DFT results

crystal, symmetry, system, experiment, theory, remark, result
YAlSe3, R3m, -, -, r²SCAN, -, ε_elec from r2SCAN 6.05
rhombohedral Sc2BiS (10-14), "R-3m, rhombohedral", -, -, r²SCAN, -, surface energy σ 0.5 J/m²
orthorhombic Pr2Cu5Al5, "Pmmm, orthorhombic", -, -, r²SCAN, -, volume 17 A^3/atom
tetragonal Pr2ZnBi4, "P-4m2, tetragonal", -, -, r²SCAN, -, shear modulus 28 GPa; elastic modulus 72 GPa
orthorhombic Sr2Au5Zn5 (131), "Cmmm, orthorhombic", -, -, r²SCAN, -, surface energy σ 0.9 J/m²
rhombohedral Ba2PdZn, "R3m, rhombohedral", -, -, rev-vdW-DF2, -, E_form -0.5 eV/atom
hexagonal Zr3GeN2, "P63/mmc, hexagonal", -, -, r²SCAN, -, shear modulus 102 GPa; elastic modulus 260 GPa
rhombohedral Sn2Te3, "R-3m, rhombohedral", -, -, Boltzmann equation in r2SCAN+rVV10, -, ratio of coherence conductivity κ_c to total lattice thermal conductivity κ_L at 300 K (BTE with the r2SCAN functional) 4.22 %; average phonon broadening relative to mode frequency at 300 K from the BTE with the r2SCAN functional 1.95 %
rhombohedral Nb3N2, "R-3c, rhombohedral", -, -, r2SCAN+rVV10, -, density 8.24 g/cm³; energy relative to the most stable decomposition products 32 meV atom⁻¹; E_coh 7.18 eV/atom; electronic DOS g(E_F) 0.50 per eV per atom
As4S3, Pnma, -, -, HSE06+D3, -, total magnetic moment per atom 0.0 μB per atom
La3Ir2O, C2/c, -, -, r²SCAN, -, "principal plasma energy ratio ħω_p,mid/ħω_p,max 0.91; flat-surface solar absorptance 53 %; T_vis (daylight, 200 nm thick film) 0.00 %; Q_LSP (−ε′/ε″) at 555 nm 0.00; reflectivity at 555 nm 41 %; absolute reflectance anisotropy between polarizations at 555 nm 4 points"
monoclinic WAs2 (20-1), "C2/m, monoclinic", -, -, r²SCAN, -, surface energy σ 0.6 J/m²
Ti8Al4C3O, P-3m1, -, -, r²SCAN, -, shear modulus 119 GPa; elastic modulus 282 GPa
orthorhombic W2Ir2PtB5, "Imm2, orthorhombic", -, -, "r2SCAN, intrinsic part, bands filled at 300 K", -, SHC for spin along the spin-current direction (r2SCAN) 298 ħ/e S/cm; spin Hall conductivity σ_SH from the r2SCAN meta-GGA -242 ħ/e S/cm
monoclinic Ca2P2Se6, "P21/c, monoclinic", -, -, "r2SCAN, averaged at 300 K, over all directions", -, average hole effective mass 1.82 m₀
rock-salt SrO, -, -, -, "PBEsol, with HSE06's band energies", -, "relative contribution of acoustic modes to the resistivity of holes, to the nearest 5% 10 %; momentum relaxation time τ_m for holes 7 fs; mobility of holes along the most favourable axis, computed using full matrix elements 8 cm2/V·s; magnitude of the Seebeck coefficient at a hole concentration of 10¹⁸ cm⁻³ in that model 610 μV K⁻¹; hole density-of-states effective mass (HSE06 bands) 3.15 m₀; hole mobility weighted by the density-of-states effective mass to the power 3/2 44 cm2/V·s"
thortveitite-type In2Si2O7, -, -, highest zone-centre phonon 1175 cm⁻¹ (infrared spectroscopy), r2SCANh, without LO-TO splitting, highest optical phonon frequency at Γ 1166 cm-1
Na5Sn2, R-3m, -, -, r2SCAN+rVV10, -, shear modulus 12 GPa; elastic modulus 31 GPa
cristobalite-type BPO4, I-4, -, "electronic permittivity 2.7 (tetragonal I-4, single crystal, in the basal plane, 300 K, FTIR reflectivity)", "HSE06, on the structure from r2SCAN0", -, HSE06 electronic dielectric constant 2.47
monoclinic ordered KTe0.5Se1.5, "P21/c, monoclinic", -, -, HSE06, -, calculated E_gap 2.5 eV
rhombohedral K3SbSe4, "R3c, rhombohedral", -, -, strained cells' stresses (r2SCAN+rVV10), -, longitudinal elastic constant supplied to AMSET 26 GPa
hexagonal Sc3In, P63/mmc, -, -, "r2SCAN, for the best-conducting or the mean polarisation", above a zero of ε1 at 0.57 eV that is too damped to count, lowest plasmon energy for the most conductive or the average polarisation 12.88 eV
Ti2GeSi3, C2221, -, -, r²SCAN, -, shear modulus 114 GPa; elastic modulus 269 GPa
rhombohedral CdNi2TeO6, "R3, rhombohedral", "gap: HSE06, wavelength: 589, thickness: 500", -, "r2SCAN+U with independent particles and HSE06's gap, where absorption reaches 1 per μm", "by direct transitions alone, 0.68 eV above the indirect gap", photon energy at which the absorption coefficient reaches 1 μm⁻¹ 3.58 eV